{"compound": "orthorhombic In2HoLi", "space_group": "Cmcm", "method": "r²SCAN", "minimum over directions of the r2SCAN phonon-limited resistivity ρ at room temperature [micro-ohm cm]": 22.67, "ratio of the largest to the smallest principal resistivity calculated with r2SCAN": 1.66, "resistivity due to phonon scattering at 77 K, calculated with Ziman's formula [micro-ohm cm]": 5.56, "temperature coefficient of the phonon-limited resistivity at room temperature in r2SCAN [% per K]": 0.351, "Drude mean free time of electrons at room temperature from the r2SCAN functional [fs]": 10.9, "intraband plasma energy at the r2SCAN level [eV]": 3.97}
{"compound": "Ruddlesden-Popper TiSr2O4", "method": "r²SCAN+rVV10", "atomic volume [Å³ per atom]": 13.5, "experimental value": "volume 13.58 Å³/atom (diffraction)"}
{"compound": "rhombohedral WTl6O12", "space_group": "R-3", "method": "r²SCAN", "calculated density [g/cm³]": 10.28, "E_compound − E_competing phases [meV per atom]": -3, "cohesive energy Ec [eV/atom]": 3.98}
{"compound": "vacancy-ordered double perovskite Cs2TeCl6", "method": "r²SCAN+rVV10", "formation energy [eV/atom]": -1.61}